Calculated properties

Within DFT-LDA, Mo2Cr2C3 [C2/m] is found to have a density of states within about 0.2 eV of the Fermi energy of 0.687 states/eV per atom.

Within r²SCAN, Pb4Ge7C5 [Pm, monoclinic] is found to have a cell parameter a of 5.434 Å, a lattice constant b of 3.233 Å, a cell parameter along the c axis of 18.14 Å, a density of 7.283 g/cm³, a mean nearest-neighbour (NN) spacing of 2.084 Å and a β angle of the conventional unit cell of 90.19 degrees.

Within r²SCAN, Ir8Si [I4/mmm] (on the lattice of Ni8Si) is found to have a bulk modulus B0 of 1217 GPa.

CrRu2MgZn [Pmmn, orthorhombic] was studied in HSEsol, where its calculated band gap equals 0.00 eV.

Zn4InGaO7 [P6_3/mmc, hexagonal] was studied in r²SCAN, where its formation energy equals -1.79 eV atom⁻¹.

Within rMS-RPBEl, V2MoGe2 [P4/mbm, tetragonal] is found to have a formation energy of -0.23 eV atom⁻¹.

AgScTeS [I2_12_12_1, orthorhombic] was studied in PET-OMat-S+D3(BJ) (machine-learned potential), where its formation energy equals -0.86 eV atom⁻¹.

Within r²SCAN, Ga3Al2As4Sb [Cm, monoclinic] (constrained to the Ga3Al2P4Sb lattice) is found to have a mean nearest-neighbour (NN) spacing of 2.401 Å and a mean As-site bond distance (CN = 4) of 2.393 Å.

LaScOS2 [P4/nmm, tetragonal] (constrained to the LaScOSe2 lattice) was studied in r²SCAN, where its mean nearest-neighbour (NN) spacing equals 2.458 Å and its average distance from the S site to its first coordination shell equals 2.762 Å.

alpha-cristobalite SiO2 [P4_12_12, tetragonal] was studied in TPSS, where its electron band mass equals 0.57 mₑ. Measurements on SiO2 (amorphous) find an electron mass of 0.5 m_e (film, tunnelling effective mass, thermally grown thin oxide, Fowler-Nordheim tunnelling).

Within GGA-PBEsol, ZnCdMnNbO6 [P1, triclinic] (magnetic ordering: ferromagnetic) is found to have a formation energy of -1.84 eV atom⁻¹.

B8 BaO (-1% (10-10) biaxial strain) was studied in r²SCAN+D4, where its strain energy Es equals 2.003 meV per atom and its mean biaxial stress (tension positive) equals -1.382 GPa.

cubic Rb2TeI6 was studied in r²SCAN, where its calculated band gap equals 1.52 eV. Experiment gives Rb2TeI6 (P4/mnc) an optical gap of 1.46 eV (300 K, diffuse reflectance).

GaNbO4 [C2/m, monoclinic] was studied in HSE06+BSE, where its binding energy E_bind of the lowest momentum-direct exciton equals 1.017 eV, its energy of the first bright exciton equals 4.781 eV and its BSE refractive index at 589 nm equals 2.147.

Within r²SCAN+D4, C8H6Br4 [P-1] is found to have a formation energy of -0.12 eV atom⁻¹.

NaAgC2N2 [R-3m] was studied in GGA-PBEsol, where its formation energy equals 0.09 eV atom⁻¹.

BiNSe2F6 [Cmmm, orthorhombic] was studied in r²SCAN+D3(BJ) (remark: doubtful: two programs disagree under rev-vdW-DF2), where its calculated band gap equals 0.88 eV.

Mo4GaTe4Se4 [F-43m, cubic] was studied in MS1, where its formation energy equals -0.44 eV atom⁻¹.

Within MACE-MPA-0 (machine-learned potential), YSc4Pt5 [P4/mmm, tetragonal] is found to have a volume per atom of 18.6 Å3/atom.

HfV2C2 [C2/m] (Immm order) was studied in GGA-PBEsol, where its density of states within about 0.4 eV of the Fermi energy equals 0.385 states/eV per atom.

Within B1WC, Ag4SiGeS6 [P1, triclinic] (+2% axial strain in the [100] direction) is found to have a calculated band gap of 1.83 eV.

Within AM05, Ge2HgS2Te [P-3m1, trigonal] is found to have a density of states within about 0.2 eV of the Fermi energy of 0.088 states/eV per atom.

Within PET-MAD-S 1.6 (machine-learned potential), Ta6VRu [I4/mmm, tetragonal] is found to have a frequency of the lowest Γ-point optical mode (negative values denote imaginary frequencies) of 104.0 1/cm.

Sr3Zn6Sn3PbGe2 [Fmm2, orthorhombic] was studied in PET-OMat-S (machine-learned potential), where its volume per atom equals 24.5 Å3/atom.

Within r²SCAN, L12 VPd3 (+0.5% (001) biaxial strain) is found to have a max. atomic spin moment ms of 1.697 Bohr magnetons.

Within r²SCAN, ordered Ta0.2Nb0.8Ru [P2/m, monoclinic] is found to have a cell parameter a of 6.944 Å, a lattice constant b of 3.071 Å, a cell parameter along the c axis of 7.460 Å, a density of 11.12 g/cm³, a mean nearest-neighbour (NN) spacing of 2.642 Å and a β angle of the conventional unit cell of 96.50 degrees.

Ti3GeO [Pm-3m] was studied in GGA-PBEsol, where its frequency of the lowest Γ-point optical mode (negative values denote imaginary frequencies) equals 119.9 1/cm.

Ca2ZrS2Se2 [I4/mmm, tetragonal] was studied in r²SCAN, where its density equals 3.593 g/cm³, its mean nearest-neighbour (NN) spacing equals 2.621 Å, its cell parameter a equals 4.906 Å, its cell parameter along the c axis equals 15.11 Å and its mean Zr-site bond distance (CN = 6) equals 2.523 Å.

SrPdS2O [Cmcm, orthorhombic] (constrained to the SrNiS2O lattice) was studied in r²SCAN, where its density of states within about 0.2 eV of the Fermi energy equals 0.380 states/eV per atom.

KAlSe2 [I4/mcm, tetragonal] was studied in HSE, where its calculated band gap equals 4.00 eV.

Within HSE, Al6Si5 [R-3c, rhombohedral] is found to have an electron band mass of 0.24 mₑ.

Within r²SCAN, Cs2NiTeO6 [P-3m1] (at 8 GPa) is found to have a calculated band gap of 1.75 eV.